First-principles data

With PBE+D3, we obtain for BaCu<sub>2</sub>PI in I4mm a computed bandgap energy of 0.26 eV.

Calculations on Li<sub>4</sub>MoFe<sub>3</sub>P<sub>4</sub> in Amm2 with revPBE yield a computed bandgap energy of 0.00 eV.

With DFT (PBEsol), we obtain for rutile MgF<sub>2</sub> in P4<sub>2</sub>/mnm (at 5 GPa) a computed bandgap energy of 7.31 eV. As measured, MgF2 (P42/mnm) at ambient pressure has a band gap of 12.4 eV (reflectance).

Calculations on ThCN in C2/m (-2% biaxial strain in the (100) plane) with r2SCAN meta-GGA yield a computed bandgap energy of 1.28 eV.

With optB86b-vdW, we obtain for Pb2HfTiO6 in P4/mmm a computed bandgap energy of 1.66 eV.

With HSE06 hybrid DFT, we obtain for In<sub>5</sub>GaNAs<sub>5</sub> in Cm (+1.5% uniaxial strain along [001]) (remark: doubtful: the step to a band edge, which was taken from another method's bands, may not hold here) a computed bandgap energy of 0.00 eV.

Calculations on zinc-blende CdS in F-43m with GW (G₀W₀@PBEsol) yield a computed bandgap energy of 1.88 eV. In experiments on it, the band gap is 2.4 eV (sphalerite).

Calculations on Sc<sub>2</sub>GaN<sub>3</sub> in Immm with GW (G₀W₀@PBE) yield a computed bandgap energy of 1.88 eV.

Calculations on a sheet of ZrNBr (-2% biaxial strain in its plane) with HSE06 hybrid DFT yield a computed bandgap energy of 2.69 eV.

With DFT (PBE), we obtain for IrMoO<sub>4</sub> in Cmmm (at 20 GPa) (remark: not the ground state) a computed bandgap energy of 0.00 eV.

Calculations on GaInO3 in R3c with revTPSS yield a computed bandgap energy of 1.76 eV. In the lab, GaInO3 (β-Ga2O3 type, C2/m) shows a band gap of 3.3 eV (approximate).

With HSE06@PBE, we obtain for wurtzite InP (+2% uniaxial strain along [0001], other dimensions held) a computed bandgap energy of 1.10 eV. In the lab, InP (P63mc) shows a band gap of 1.42 eV (nanostructure, 300 K, photoluminescence).

With RPBE, we obtain for CuAu-ordered Ga2SbAs in P-4m2 (+0.8% biaxial strain in the (110) plane) a computed bandgap energy of 0.00 eV. In experiments on unstrained GaAs0.5Sb0.5 (alloy, F-43m), the band gap is 0.81 eV.

Calculations on W2C in Pbcn (-2.4% biaxial strain in the (001) plane) with r2SCAN meta-GGA yield a computed bandgap energy of 0.00 eV. When unstrained W2C (orthorhombic, Pbcn) is measured, the band gap is 0 eV (metallic, no gap).

Calculations on tetragonal SrHfO<sub>3</sub> with PBE0@PBE yield a computed bandgap energy of 6.66 eV. Measurements on SrHfO3 (cubic perovskite, Pm-3m) find a band gap of 6.1 eV.

Calculations on ordered Sn<sub>0.25</sub>Si<sub>0.75</sub> in R3m (-1.5% uniaxial strain along [0001]) with GW (G₀W₀@PBE) yield a computed bandgap energy of 0.61 eV.

With TPSS, we obtain for ordered RuP<sub>0.5</sub>As<sub>0.5</sub> in Pmc2<sub>1</sub> (+4.5% shear strain between [010] and [001]) a computed bandgap energy of 0.00 eV.

With HSE06@PBE, we obtain for Hf2ZrS6 in C2/m a computed bandgap energy of 1.67 eV.

Calculations on CdZnSSe in Pmm2 with DFT (PBEsol) yield a computed bandgap energy of 0.90 eV. In experiments on Cd0.5Zn0.5S0.5Se0.5 (wurtzite, P63mc), the band gap is 2.43 eV (film, 300 K, optical transmission).

With DFT (PBE), we obtain for Mg3Zn2O5 in R-3m (+3% uniaxial strain along [0001]) a computed bandgap energy of 2.79 eV.

Calculations on Y<sub>2</sub>O<sub>3</sub> in R-3c with RPBE yield a computed bandgap energy of 4.73 eV. When Y2O3 (cubic, Ia-3) is measured, the band gap is 5.6 eV.

Calculations on YGaN2 in R-3m with DFT (PBEsol) yield a computed bandgap energy of 1.46 eV.

Calculations on LiInTe<sub>2</sub> in P3m1 with B3LYP yield a computed bandgap energy of 1.04 eV. Experimentally, LiInTe2 (chalcopyrite, I-42d) has a band gap of 1.46 eV.

With DFT-LDA, we obtain for In<sub>2</sub>GaSb<sub>2</sub>Bi in Imm2 (-4.5% uniaxial strain along [001]) a computed bandgap energy of 0.00 eV.

With HSE06@PBE, we obtain for SnSi<sub>5</sub>C<sub>6</sub> in Cm (-1.2% biaxial strain in the (001) plane) a computed bandgap energy of 1.62 eV.

With rSCAN, we obtain for PbZrNBi in P3m1 a computed bandgap energy of 0.00 eV.

With WC, we obtain for Ag<sub>5</sub>CuSn<sub>2</sub> in Pmm2 (+2.4% uniaxial strain along [100]) a computed bandgap energy of 0.00 eV.

With PBE0@PBE, we obtain for ordered Ge<sub>0.5</sub>Si<sub>0.5</sub>O<sub>2</sub> in Cmmm (-3% biaxial strain in the (001) plane) a computed bandgap energy of 6.30 eV.

Calculations on HfZrO4 in P21/m (+1% uniaxial strain along [100]) with DFT-LDA yield a computed bandgap energy of 4.18 eV.

Calculations on ordered Hg<sub>0.5</sub>Zn<sub>0.5</sub>S in R3m (on the lattice of HgZnSe2) with B3LYP yield a computed bandgap energy of 1.47 eV.

Calculations on Na<sub>2</sub>NI in P-6m2 (on the lattice of Na2NBr) with DFT (PBEsol) yield a computed bandgap energy of 0.00 eV.

With PBE0, we obtain for Mg4SSeTe2 in Amm2 a computed bandgap energy of 3.35 eV.